Within PBEsol, ordered Si₀.₅Ge₀.₅ (Pm, no. 6) (-1% uniaxial strain along [001]) (remark: without LO-TO splitting) is found to have a highest zone-center phonon frequency of 477 cm⁻¹. Measurements on Si0.5Ge0.5 (diamond-type random alloy, Fd-3m) find a highest zone-centre phonon of 490 cm⁻¹ (film, 300 K, Raman scattering).
ordered LiCl₀.₅I₀.₅ (R3̄m, no. 166) (-3.6% biaxial strain in the (10-10) plane) was studied in LDA, where its lattice constant a equals 3.910 Å, its lattice constant c equals 17.95 Å, its density equals 3.824 g/cm³, its mean distance to the nearest neighbour equals 2.573 Å, its shortest distance from Cl to its first shell of neighbours equals 2.501 Å and its longest distance from Cl to its first shell of neighbours equals 2.705 Å.
La₂MnAlO₆ (P4/mmm, no. 123) was studied in r2SCAN (remark: doubtful), where its net magnetic moment equals 0.40 μB per atom.
ordered SrHf₀.₅Ti₀.₅O₃ (P4/mmm, no. 123) (at 12 GPa) was studied in PBEsol, where its change in volume equals -5.710 %.
Within rigid-ion Morse (force field), ordered BaZr₀.₅Ti₀.₅O₃ (P4/mmm, no. 123) (-0.8% biaxial strain in the (100) plane) is found to have an energy relative to the unstrained cell of 1.955 meV/atom and a mean in-plane stress, positive in tension of -2.877 GPa.
Within r2SCAN, Sc2InN3 (I4/mmm) (remark: doubtful: it includes the strain energy of another functional's geometry) is found to have a formation energy of -1.43 eV per atom.
VO₂ (Pnma, no. 62) (+5.4% shear strain between [100] and [001]) was studied in PBEsol, where its mean distance to the nearest neighbour equals 1.790 Å, its shortest distance from V to its first shell of neighbours equals 1.746 Å and its longest distance from V to its first shell of neighbours equals 1.941 Å.
Within HSE03, a sheet of ordered W₀.₅Mo₀.₅O₃ (-0.75% biaxial strain in its plane) (remark: doubtful) is found to have an ionization potential of 9.13 eV.
Within PBEsol, KLaTi2O6 (P4/mmm) is found to have a lattice constant a of 3.886 Å, a lattice constant c of 7.805 Å, a density of 5.208 g/cm³, a mean distance to the nearest neighbour of 2.092 Å, a shortest distance from K to its first shell of neighbours of 2.748 Å and a longest distance from K to its first shell of neighbours of 2.874 Å.
Within PBEsol, LiGaTe₂ (P4/mmm, no. 123) is found to have a density of states within about 0.4 eV of the Fermi level of 0.379 states/eV per atom.
Within PBE, ordered Mg₀.₂₅Cd₀.₂₅Zn₀.₅O (P3m1, no. 156) (remark: without LO-TO splitting) is found to have a highest zone-center phonon frequency of 566 cm⁻¹.
PbCd6S7 (R3m) was studied in PBE (remark: doubtful), where its hole mass (harmonic mean over directions) equals 1.896 m_e.
Pb₃S₂Se (Immm, no. 71) (-1.5% uniaxial strain along [100]) was studied in optB88-vdW, where its lowest optical phonon at the zone centre (negative if imaginary) equals -25.48 cm⁻¹.
LiAgCl2 (R-3m) (-3% uniaxial strain along [0001]) was studied in r²SCAN+rVV10, where its calculated band gap equals 3.10 eV.
Ga2PAs (Cm) (+3% uniaxial strain along [100]) was studied in PBEsol, where its lattice constant a equals 15.00 Å, its lattice constant b equals 3.895 Å, its lattice constant c equals 9.265 Å, its density equals 4.697 g/cm³, its mean distance to the nearest neighbour equals 2.387 Å and its shortest distance from P to its first shell of neighbours equals 2.361 Å.
B1 PbSe (started as R3m) was studied in LDA, where its formation energy equals -0.59 eV per atom. Experiment gives PbSe (Fm-3m) a formation enthalpy of -24.6 kcal/mol (clausthalite).
Si5GeSb8 (Pm) (+3% uniaxial strain along [100]) was studied in MACE-MPA-0 (machine-learned potential), where its energy relative to the unstrained cell equals 1.623 meV/atom and its uniaxial stress, positive in tension equals 0.523 GPa.
Within PBEsol, alpha-WB (-3% uniaxial strain along [110], other dimensions held) (remark: doubtful: the average over energy may be far from the value at the Fermi level itself, and can even change the other way) is found to have a density of states within about 0.2 eV of the Fermi level of 0.289 states/eV per atom.
La₂Zn₁₇ (R3̄m, no. 166) was studied in optB88-vdW (remark: doubtful: it includes the strain energy of another functional's geometry), where its formation energy equals -0.25 eV per atom. In the lab, it shows a formation enthalpy of -0.2581 eV/atom (powder, 298 K, solution calorimetry in liquid tin).
Within MACE-MPA-0+D3(BJ) (machine-learned potential), In2Ga2SSe3 (P3m1) is found to have a volume of 26.7 Å³ per atom.
Within LDA, BaSrZrSnO₆ (F4̄3m, no. 216) (remark: doubtful: it includes the strain energy of another functional's geometry) is found to have a formation energy of -3.18 eV per atom.
Within PET-OMat-S (machine-learned potential), GaAlPSb (Pmm2) is found to have a formation energy of -0.27 eV per atom.
LiAuTe (Fddd, no. 70) (+1.5% uniaxial strain along [010]) was studied in PBE, where its lattice constant a equals 10.14 Å, its lattice constant b equals 10.95 Å, its lattice constant c equals 11.67 Å, its density equals 6.795 g/cm³, its mean distance to the nearest neighbour equals 2.704 Å and its shortest distance from Te to its first shell of neighbours equals 2.605 Å.
CoPb (Pm-3m) was studied in LDA, where its net magnetic moment equals 0.39 μB per atom.